C4H10Cl2FeN2 (C2/c): theory against experiment

Volume
- calculated, r2SCAN+rVV10: 10.02 Å³/atom
- expt.: 10.31 Å³/atom (173 K, diffraction)